sarcopside Fe3(PO4)2: theory against experiment

Volume: calculated: PBE+U 12.11 Å³/atom; r2SCAN+U 11.68 Å³/atom; DFT-HSE06 11.7 Å³/atom | lab: 11.52 Å³/atom (60 K, diffraction); 11.48 Å³/atom (10 K, diffraction)
Density: calculated: r2SCAN+U 3.91 g/cm³; DFT-HSE06 3.9 g/cm³ | lab: 3.94 g/cm³ (sarcopside, calculated from X-ray cell)